{"formula": "CuP2", "sg": "P21/c", "case": "+0.8% uniaxial strain along [010]", "xc": "GGA-PBEsol", "lowest zone-center optical phonon frequency (negative if imaginary) [cm-1]": 92.43}
{"formula": "dicopper tin trisulfide", "sg": "Cm, no. 8", "xc": "GGA-PBEsol", "atomic volume [Å³/atom]": 19.6, "measured": "Cu2SnS3 (Cc): volume = 20.11 Å³/atom (diffraction)"}
{"formula": "Mo6C5", "sg": "C2/m, no. 12", "xc": "PET-OMat-S (machine-learned potential)", "ΔHf [eV per atom]": -0.01}
{"formula": "Sc2InGaO6", "sg": "P-6m2", "xc": "r2SCAN0", "calculated minimum direct band gap [eV]": 5.348}
{"formula": "In3PAsSb", "sg": "P3m1, no. 156", "xc": "LDA", "remark": "without LO-TO splitting", "highest optical phonon frequency at Γ [cm-1]": 309}
{"formula": "WTiCGe", "sg": "R3m", "xc": "PET-MAD-S 1.6 (machine-learned potential)", "atomic volume [Å³/atom]": 13.4}
{"formula": "strontium digallide", "sg": "P6/mmm, no. 191", "xc": "LDA", "lowest zone-center optical phonon frequency (negative if imaginary) [cm-1]": 76.49}
{"formula": "cotunnite (plumbous chloride)", "case": "+1.5% equibiaxial strain in (010)", "xc": "GGA-PBE", "remark": "doubtful", "electron effective mass m* [mₑ]": 0.92}
{"formula": "ZrMoN2", "sg": "P-6, no. 174", "xc": "GGA-PBEsol", "calculated bandgap [eV]": 0.00}
{"formula": "Rb2LiCrF6", "sg": "Fm-3m, no. 225", "xc": "PBE+U", "net magnetization [μB/atom]": 0.30}
{"formula": "PbSiBiSb", "sg": "R3m, no. 160", "xc": "LAK", "density of states within about 0.2 eV of the Fermi energy [states/eV per atom]": 0.325, "⟨vF⟩ [10⁵ m/s]": 10.14}
{"formula": "MoNi2", "sg": "I4/mmm, no. 139", "xc": "LDA", "density of states within about 0.2 eV of the Fermi energy [states/eV per atom]": 0.793, "⟨vF⟩ [10⁵ m/s]": 1.806}
{"formula": "YSc6GaN8", "sg": "Pmm2, no. 25", "xc": "GGA-PBE", "remark": "doubtful: the gap is so narrow that the bands may be inverted", "electron effective mass m* [mₑ]": 0.26}
{"formula": "WAlN2", "sg": "P3m1, no. 156", "case": "+2.4% equibiaxial strain in (0001)", "xc": "AM05", "atomic volume [Å³/atom]": 11.4}
{"formula": "TaNbO5", "sg": "Pmm2", "case": "+2% biaxial strain in the (001) plane, other dimensions held", "xc": "GGA-PBEsol", "hole effective mass mh* harmonically averaged over directions [mₑ]": 1.903}
{"formula": "alpha-manganese monotelluride", "sg": "P63/mmc, no. 194", "xc": "r²SCAN", "ΔHf [eV per atom]": -0.57, "measured": "formation enthalpy = -111.3 kJ/mol, or -0.5768 eV/atom (NiAs type)"}
{"formula": "Ga6AlAs3Sb4", "sg": "R3m, no. 160", "xc": "GGA-PBE", "density of states within about 0.4 eV of the Fermi energy [states/eV per atom]": 0.054}
{"formula": "GaAl2", "sg": "P-3m1, no. 164", "case": "-2.4% equibiaxial strain in (0001)", "xc": "LDA", "remark": "doubtful", "⟨vF⟩ [10⁵ m/s]": 13.06}
{"formula": "TiTaW2Mo4", "sg": "P4/mmm", "case": "+2.25% biaxial strain in the (001) plane", "xc": "vdW-DF2", "density of states within about 0.2 eV of the Fermi energy [states/eV per atom]": 0.668, "strain energy per atom [meV atom⁻¹]": 21.25, "mean in-plane stress (negative in compression) [GPa]": 8.422}
{"formula": "ScInAl2N4", "sg": "Pm, no. 6", "case": "+1.5% equibiaxial strain in (100)", "xc": "GGA-PBEsol", "atomic volume [Å³/atom]": 12.6}
{"formula": "InGaSbAs", "sg": "I212121, no. 24", "xc": "SevenNet-0 (machine-learned potential)", "Debye temperature ΘD from the average sound velocity [K]": 189.0}
{"formula": "CrMo5N6", "sg": "P-3m1, no. 164", "xc": "GGA-PBEsol", "density of states within about 0.4 eV of the Fermi energy [states/eV per atom]": 0.565}
{"formula": "Sc2InAlGaN5", "sg": "Cm, no. 8", "xc": "GGA-PBE", "atomic volume [Å³/atom]": 11.0}
{"formula": "Cd4Se3Te", "sg": "Cm, no. 8", "xc": "Stillinger-Weber (force field)", "atomic volume [Å³/atom]": 29.2}
{"formula": "PbSnSbCl", "sg": "R3m, no. 160", "case": "+1% equibiaxial strain in (0001)", "xc": "r²SCAN", "strain energy per atom [meV atom⁻¹]": 0.999, "mean in-plane stress (negative in compression) [GPa]": 0.517}
{"formula": "tungsten(IV) sulfide", "sg": "P63/mmc, no. 194", "case": "+1.5% uniaxial deformation along [1-100]", "xc": "GFN1-xTB (tight binding)", "calculated bandgap [eV]": 1.73, "measured": "unstrained WS2 (P63/mmc): band gap = 1.35 eV (indirect)"}
{"formula": "cristobalite-type BPO4", "sg": "I-4", "xc": "GGA-PBEsol", "ρ_calc [g/cm^3]": 2.738, "average nearest-neighbor distance [angstrom]": 1.478, "a-axis lattice constant [angstrom]": 4.385, "unit-cell edge length c [angstrom]": 6.674, "average of the 4 shortest interatomic distances from the B site [angstrom]": 1.466, "measured": "density = 2.81 g/cm³, a = 4.345, c = 6.641 Å (low-cristobalite type, 298 K, powder XRD)"}
{"formula": "α-nickel sulphide", "sg": "P63/mmc, no. 194", "case": "+1% uniaxial deformation along [1-100]", "xc": "GGA-PBEsol", "lowest zone-center optical phonon frequency (negative if imaginary) [cm-1]": 84.79}
{"formula": "CuNiSn", "sg": "I4/mmm", "xc": "GGA-PBE", "elastic constant C33 [GPa]": 176.2, "elastic constant C44 [GPa]": 59.40, "Drude plasma energy ħω_p averaged over directions [eV]": 5.866, "ħω_p,ab [eV]": 6.431, "bare c-axis plasma frequency ωp,c [eV]": 4.531, "mean ρ0 × λ over crystal directions [10⁻¹⁶ Ω m²]": 10.25}
{"formula": "BaAl2ZrO6", "sg": "Imm2, no. 44", "xc": "GGA-PBE", "electron effective mass m* [mₑ]": 1.55}
{"formula": "SnGe3Te4", "sg": "Cmmm", "xc": "HSE06", "remark": "doubtful: the step to a band edge, which was taken from another method's bands, may not hold here", "calculated bandgap [eV]": 0.00}
{"formula": "Na2PdC2", "sg": "P-3m1, no. 164", "xc": "PET-OMat-S+D3(BJ) (machine-learned potential)", "elastic constant C44 [GPa]": 9.44, "Poisson's ratio from the Hill-averaged bulk and shear moduli": 0.308, "isotropic aggregate VP [km s⁻¹]": 4.755, "vt (polycrystal) [km s⁻¹]": 2.504, "Debye temperature ΘD from the average sound velocity [K]": 320.7}